Simulation summary

| Formula | Space group | Case | Theory | Atomic volume [Å3/atom] | measured |
|---|---|---|---|---|---|
| Ba2CoRuO6 | #194 | - | r²SCAN | 13 | - |
| Zn3Ge7P6 | I-43m | - | r²SCAN | 21 | - |
| La2O3 | R-3m | - | r²SCAN | 16 | La2O3 (Ia-3): volume 18.62 Å³/atom (diffraction) |
| beta-mercury(II) sulfide | - | - | r2SCAN+rVV10 | 26 | volume 25.05 Å³/atom (diffraction) |
| In2SbAs | #122 | - | r2SCAN+rVV10 | 31 | - |
| BiInSn6Te8 | #71 | - | r²SCAN | 32 | - |
| InNHCl | #6 | - | HSE06+D3 | 16 | - |
| Ni7Ga16TeS32 | #12 | - | r2SCAN+rVV10 | 20 | - |
| SiB3 | Imma | - | r²SCAN | 10 | - |
| columbium carbide (NbC) | #187 | NSP calculation | r²SCAN | 12 | NbC (Fm-3m): volume 11.16 Å³/atom (diffraction) |
| alpha-quartz-type GaAsO4 | P3121 | - | r2SCAN+rVV10 | 13 | volume 13.61 Å³/atom (173 K, diffraction) |
| Ni16AlSi7O32 | #215 | - | r2SCAN+U | 9 | - |
| RbGaSe3 | #148 | - | r2SCAN+rVV10 | 31 | - |
| Sm3SbO7 | #63 | - | r²SCAN | 14 | - |
| Ta12Nb3Hg3N7 | #162 | - | r²SCAN | 14 | - |
| diiron nitride (Fe2N) | #58 | - | r²SCAN | 10 | Fe2N (P-31m): volume 9.75 Å³/atom (diffraction) |
| Hf4ZnPb2 | #139 | - | r2SCAN+rVV10 | 24 | - |
| Os4GeSi5 | #18 | - | r²SCAN | 14 | - |
| K3Sr16Sm5Sb2S22 | #8 | - | r2SCAN+rVV10 | 28 | - |
| BiZrTe2 | #11 | - | r2SCAN+rVV10 | 35 | - |
| Cs16Li16Co7BO32 | #1 | - | HSE06 | 17 | - |
| CsNaBa2Hg2Se2S2F2 | #12 | - | r2SCAN+rVV10 | 26 | - |
| NaFeAs2O7 | #5 | - | r2SCAN+U | 12 | - |
| Na5CuHf3Te3O18 | P-1 | - | r²SCAN | 13 | - |